Computed values

With optB88-vdW, we obtain for monoclinic InO<sub>3</sub>Sc(001) surface (C2/m) (t<sub>film</sub> = 19.7 Å) an ionization energy of 6.79 eV.

With PBE+D4, we obtain for orthorhombic CaSiSr(010) surface (Pnma) (t<sub>film</sub> = 9.8 Å) an ionization energy of 2.87 eV.

Calculations on a sheet of Ge<sub>4</sub>SSe<sub>3</sub> with HSE yield an ionization energy of 4.85 eV.

With LDA, we obtain for ilmenite NaO<sub>3</sub>Sb(11-20) surface (t<sub>film</sub> = 5.3 Å) an ionization energy of 7.01 eV.

With GGA-PBEsol, we obtain for monoclinic Al<sub>2</sub>GaInP<sub>4</sub>(010) surface (Cm) (t<sub>film</sub> = 9.8 Å) an ionization energy of 5.49 eV.

With rev-vdW-DF2, we obtain for a sheet of hexagonal BN (P-6m2) (N = 4 layers) (remark: doubtful) an ionization energy of 6.04 eV.

With r²SCAN+rVV10, we obtain for a sheet of Br<sub>3</sub>F<sub>3</sub>Sc<sub>2</sub> (remark: doubtful) an ionization energy of 6.49 eV.

With TPSS, we obtain for a sheet of orthorhombic Cl<sub>2</sub>Mg (Pmma) (1 monolayer) an ionization energy of 7.64 eV.

With r²SCAN+D3(BJ), we obtain for monoclinic BiO<sub>2</sub>Rb(001) surface (C2/c) (t<sub>film</sub> = 10.1 Å) an ionization energy of 4.48 eV.

Calculations on a (111) film of GeMg<sub>2</sub> (around 11 angstroms thick, outermost magnesium swapped out for beryllium) with GGA-PBE yield an ionization energy of 4.87 eV.

With HSE06@PBE, we obtain for zinc blende GeSi(110) surface (4.0 Å slab, dangling bonds saturated with H) an ionization energy of 5.42 eV.

Calculations on trigonal HgS<sub>2</sub>Zn(11-20) surface (P3m1) (t<sub>film</sub> = 7.9 Å) with HSEsol yield an ionization energy of 6.59 eV.

Calculations on monoclinic MgO<sub>3</sub>Si(100) surface (C2/m) (t<sub>film</sub> = 20.7 Å) with PBE+D3(BJ) yield an ionization energy of 6.53 eV.

With LDA, we obtain for the (110) surface of Na2Mg2SbAs (Pmma) (9.0 Å film) an ionization energy of 4.25 eV.

Calculations on a sheet of orthorhombic Sb<sub>2</sub>Se<sub>3</sub> (Pnma) (N = 4 layers) with PBEsol+D3 yield an ionization energy of 4.87 eV. Experimentally, Sb2Se3 (orthorhombic, Pbnm setting, Pnma) has an ionisation energy of 5.13 eV ((100) face, XPS valence band edge and secondary electron cut-off).

Calculations on the (100) surface plane of byströmite (MgO<sub>6</sub>Sb<sub>2</sub>) (t<sub>film</sub> = 9.5 Å) with r²SCAN yield an ionization energy of 8.60 eV.

With PBE+D3, we obtain for a sheet of monoclinic In<sub>2</sub>SSe (Cm) (1 monolayer) (remark: doubtful) an ionization energy of 5.92 eV.

Calculations on the (110) surface of chalcopyrite AgInSe2 (I-42d) (6.4 Å film) with PBEsol+D3(BJ)-ATM yield an ionization energy of 5.58 eV.

With rev-vdW-DF2, we obtain for a sheet of 2H-Te<sub>2</sub>W (P6<sub>3</sub>/mmc) (N = 4 layers) an ionization energy of 4.84 eV.

With HSE, we obtain for zinc blende AsGa(110) surface (t<sub>film</sub> = 8.0 Å) an ionization energy of 5.36 eV. In experiments on it, the ionisation energy is 5.47 eV ((110) face, 300 K, photoelectric threshold).

With GGA-PBEsol, we obtain for rhombohedral Cd<sub>2</sub>STe(11-20) surface (R3m) (t<sub>film</sub> = 8.9 Å) an ionization energy of 5.59 eV.

Calculations on monoclinic CdP<sub>4</sub>(010) surface (P2<sub>1</sub>/c) (t<sub>film</sub> = 7.7 Å) with GGA-PBEsol (remark: doubtful: the cells may differ in a second way, such as a distortion that only some of them made, so their differences needn't come from the stated change) yield an ionization energy of 4.78 eV.

Calculations on a sheet of Ge<sub>4</sub>H (Cl-terminated in place of the outermost H) with HSE yield an ionization energy of 6.29 eV.

With PBE+D3, we obtain for a sheet of BiSbS3 (Cm) (2 layers) (remark: doubtful) an ionization energy of 6.10 eV.

Calculations on rhombohedral B<sub>3</sub>InP<sub>2</sub>Sb<sub>2</sub>(11-20) surface (R3m) (t<sub>film</sub> = 9.3 Å) with PBE+D3(BJ) yield an ionization energy of 4.68 eV.

With r²SCAN+rVV10, we obtain for a sheet of α-Hg<sub>2</sub>MoO<sub>4</sub> (N = 2 layers) an ionization energy of 7.08 eV.

Calculations on tetragonal HfO<sub>2</sub>(100) surface (t<sub>film</sub> = 8.9 Å) with rev-vdW-DF2 yield an ionization energy of 5.37 eV.

With LDA, we obtain for rhombohedral O<sub>3</sub>Y<sub>2</sub>(0001) surface (R-3c) (t<sub>film</sub> = 10.1 Å) an ionization energy of 3.73 eV.

With PBE+D3, we obtain for the (110) surface of GeSiO4 (I41md) (6.5 Å film) an ionization energy of 8.50 eV.

Calculations on tetragonal Br<sub>4</sub>F<sub>2</sub>Mg<sub>3</sub>(100) surface (I4/mmm) (t<sub>film</sub> = 15.7 Å) with GGA-PBE yield an ionization energy of 7.33 eV.

With LDA, we obtain for a sheet of trigonal HSi (P-3m1) (N = 3 layers) an ionization energy of 5.24 eV.

With rev-vdW-DF2, we obtain for a sheet of 3R-GaSe (1 monolayer) an ionization energy of 5.99 eV. Measurements on GaSe (phase not stated) find an ionisation energy of 5.4 eV.